Simulation summary

SrCu in P6₃/mmc (compare: elements) was studied in DFT-PBEsol, where its V0 (PBEsol) equals 29.90 Å3/atom and its energy of formation ΔEf (GGA-PBEsol) equals -0.065 eV/atom.
NdTbO3 in P3m1 (compare: mixture) was studied in DFT-PBEsol (remark: 4f levels left out), where its V0 (PBEsol) equals 14.33 Å3/atom and its energy of formation ΔEf (GGA-PBEsol) equals -3.468 eV/atom.
Within DFT-PBEsol, BaCaPt in Pnma (compare: mixture) is found to have a V0 (PBEsol) of 29.31 Å3/atom and an energy of formation ΔEf (GGA-PBEsol) of -0.649 eV/atom.
K3Ta(O2)4 in I-42m (compare: mixture) was studied in DFT-PBEsol, where its V0 (PBEsol) equals 14.96 Å3/atom and its energy of formation ΔEf (GGA-PBEsol) equals -1.491 eV/atom.
Within DFT-PBEsol, ThNi2Si2 in I4/mmm (compare: structure) is found to have a V0 (PBEsol) of 15.48 Å3/atom and an energy of formation ΔEf (GGA-PBEsol) of -0.907 eV/atom. Measurements on ThNi2Si2 (I4/mmm) find a volume of 15.87 Å³/atom (diffraction).
Within DFT-PBEsol, TaBe₂B₂ in I4/mmm (compare: mixture) is found to have a V0 (PBEsol) of 8.50 Å3/atom and an energy of formation ΔEf (GGA-PBEsol) of -0.436 eV/atom.
L21 LaAg₂In (compare: mixture) was studied in DFT-PBEsol, where its V0 (PBEsol) equals 22.45 Å3/atom and its energy of formation ΔEf (GGA-PBEsol) equals -0.375 eV/atom. In experiments on LaAg2In (Fm-3m), the volume is 22.90 Å³/atom (diffraction).
CsCl-type LiAg (compare: structure) was studied in DFT-PBEsol, where its V0 (PBEsol) equals 15.02 Å3/atom and its energy of formation ΔEf (GGA-PBEsol) equals -0.188 eV/atom. Experimentally, it has a volume of 15.90 Å³/atom (diffraction).